formula; symmetry; system; functional; result; experiment
Ir2Gd2O5S2; I4/mmm; -; PBE+U; "lattice constant a 4.028 Å; lattice constant c 22.00 Å"; -
Ni6Gd3Si4P2; Immm; -; PBE+U; "lattice constant a 3.955 Å; lattice constant b 9.534 Å; lattice constant c 11.88 Å"; -
ScYN2; P3m1; +2% uniaxial strain along [0001]; DFT (PBE); "lattice constant a 3.323 Å; lattice constant c 16.65 Å; density 5.066 g/cm³; mean distance to the nearest neighbour 2.353 Å; shortest distance from N to its first shell of neighbours 2.320 Å; longest distance from N to its first shell of neighbours 2.417 Å"; -
Sn3Ag12Sb; Pmm2; +1% uniaxial strain along [100]; DFT (PBEsol); "lattice constant a 4.801 Å; lattice constant b 5.947 Å; lattice constant c 10.26 Å; density 10.05 g/cm³; mean distance to the nearest neighbour 2.919 Å; shortest distance from Sb to its first shell of neighbours 2.965 Å"; -
ordered Ge0.125Si0.875; R3; -3% biaxial strain in the (0001) plane; DFT (PBEsol); "lattice constant a 9.131 Å; lattice constant c 5.854 Å; density 3.173 g/cm³; mean distance to the nearest neighbour 2.340 Å; shortest distance from Ge to its first shell of neighbours 2.380 Å; longest distance from Ge to its first shell of neighbours 2.395 Å"; -
Al5Ni; C2/m; +1.5% biaxial strain in the (001) plane; DFT (r2SCAN); "lattice constant a 4.774 Å; lattice constant b 8.416 Å; lattice constant c 4.692 Å; density 3.633 g/cm³; mean distance to the nearest neighbour 2.699 Å; shortest distance from Ni to its first shell of neighbours 2.701 Å"; -
AlB2-type Al2Th; -; -; DFT (r2SCAN); "lattice constant a 4.403 Å; lattice constant c 4.189 Å; density 6.752 g/cm³; mean distance to the nearest neighbour 2.793 Å; shortest distance from Al to its first shell of neighbours 2.542 Å; longest distance from Al to its first shell of neighbours 2.542 Å"; a = 4.393, c = 4.164 Å (AlB2 type, X-ray powder diffraction), density = 6.84 g/cm³ (AlB2 type, powder, experimental density)
BAlN2; Cm; -; DFT (PBEsol); "lattice constant a 10.43 Å; lattice constant b 2.821 Å; lattice constant c 4.977 Å; density 3.369 g/cm³; mean distance to the nearest neighbour 1.662 Å; β of the conventional cell 117.6 °"; -
Sn2Ru; I4/mcm; at 5 GPa; DFT (r2SCAN); "lattice constant a 6.316 Å; lattice constant c 5.705 Å; density 9.880 g/cm³; mean distance to the nearest neighbour 2.763 Å; shortest distance from Ru to its first shell of neighbours 2.763 Å; longest distance from Ru to its first shell of neighbours 2.853 Å"; Sn2Ru (I4/mcm) at ambient pressure: a = 6.389, c = 5.693 Å (diffraction)
Si2CGe; R3m; -; DFT (PBEsol); "lattice constant a 3.506 Å; lattice constant c 17.67 Å; density 3.728 g/cm³; mean distance to the nearest neighbour 2.040 Å"; -
PbPd2Lu2; P4/mbm; -; DFT (PBEsol); "lattice constant a 7.669 Å; lattice constant c 3.547 Å; density 12.26 g/cm³; mean distance to the nearest neighbour 2.835 Å"; a = 7.693, c = 3.56 Å (diffraction)
ordered Ge1.5Si1.5N4; R-3m; +0.5% biaxial strain in the (0001) plane; DFT (PBE); "lattice constant a 5.733 Å; lattice constant c 13.95 Å; density 5.199 g/cm³; mean distance to the nearest neighbour 1.859 Å; shortest distance from N to its first shell of neighbours 1.791 Å; longest distance from N to its first shell of neighbours 2.007 Å"; -
CdZnC2O6; R-3; -; DFT (r2SCAN); "lattice constant a 4.804 Å; lattice constant c 15.63 Å; density 4.749 g/cm³; mean distance to the nearest neighbour 1.474 Å"; -
ordered Ge0.2Si0.8C; Cm; -; DFT (PBE); "lattice constant a 10.39 Å; lattice constant b 3.134 Å; lattice constant c 7.677 Å; density 3.740 g/cm³; mean distance to the nearest neighbour 1.904 Å; β of the conventional cell 119.5 °"; -
AlIn5P6; Pm; -1% biaxial strain in the (001) plane; DFT (PBE); "lattice constant a 7.127 Å; lattice constant b 4.117 Å; lattice constant c 10.24 Å; density 4.349 g/cm³; mean distance to the nearest neighbour 2.498 Å; shortest distance from In to its first shell of neighbours 2.535 Å"; -
MoZrK2O6; P4/mmm; -; DFT (r2SCAN); "lattice constant a 4.040 Å; lattice constant c 8.145 Å; density 4.514 g/cm³; mean distance to the nearest neighbour 2.136 Å"; -
Pb2HfZrO6; R3m; -; DFT (PBEsol); "lattice constant a 5.837 Å; lattice constant c 14.52 Å; density 9.071 g/cm³; mean distance to the nearest neighbour 2.107 Å"; -
Al2InSc2N5; R-3m; -1% uniaxial strain along [0001]; DFT (PBEsol); "lattice constant a 3.095 Å; lattice constant c 37.18 Å; density 5.310 g/cm³; mean distance to the nearest neighbour 2.153 Å; shortest distance from Sc to its first shell of neighbours 2.184 Å; longest distance from Sc to its first shell of neighbours 2.208 Å"; -
Sn2SiGeO8; Pmmm; -; DFT (r2SCAN); "lattice constant a 3.002 Å; lattice constant b 6.398 Å; lattice constant c 6.521 Å; density 6.181 g/cm³; mean distance to the nearest neighbour 1.901 Å; shortest distance from Sn to its first shell of neighbours 1.969 Å"; -
CaPd2As2; I4/mmm; -; DFT (r2SCAN); "lattice constant a 4.305 Å; lattice constant c 10.23 Å; density 7.056 g/cm³; mean distance to the nearest neighbour 2.649 Å; shortest distance from Ca to its first shell of neighbours 3.282 Å; longest distance from Ca to its first shell of neighbours 3.342 Å"; a = 4.299, c = 10.102 Å
SnNaClBr2; P4/mmm; -; DFT (PBE); "lattice constant a 5.854 Å; lattice constant c 5.507 Å; density 2.965 g/cm³; mean distance to the nearest neighbour 3.076 Å"; -
cubic lithium iodide; -; at 1 GPa; DFT (r2SCAN); "lattice constant a 5.914 Å; density 4.298 g/cm³; mean distance to the nearest neighbour 2.957 Å; shortest distance from Li to its first shell of neighbours 2.957 Å; longest distance from Li to its first shell of neighbours 2.957 Å; change in volume -3.970 %"; "LiI (Fm-3m) at ambient pressure: density = 4.06 g/cm³ (298 K); LiI (rock salt, Fm-3m) at ambient pressure: a = 6 Å (X-ray diffraction)"
Ba2FeNbO6; P4/mmm; P4/mmm order with 67% unlike pairs; DFT (r2SCAN); "lattice constant a 4.072 Å; lattice constant c 8.113 Å; density 6.413 g/cm³; mean distance to the nearest neighbour 2.172 Å"; -
PbTi2Ba3O9; Amm2; at 16 GPa; DFT (PBE); "lattice constant a 4.019 Å; lattice constant b 16.95 Å; lattice constant c 5.645 Å; density 7.418 g/cm³; mean distance to the nearest neighbour 2.109 Å; shortest distance from Pb to its first shell of neighbours 2.009 Å"; -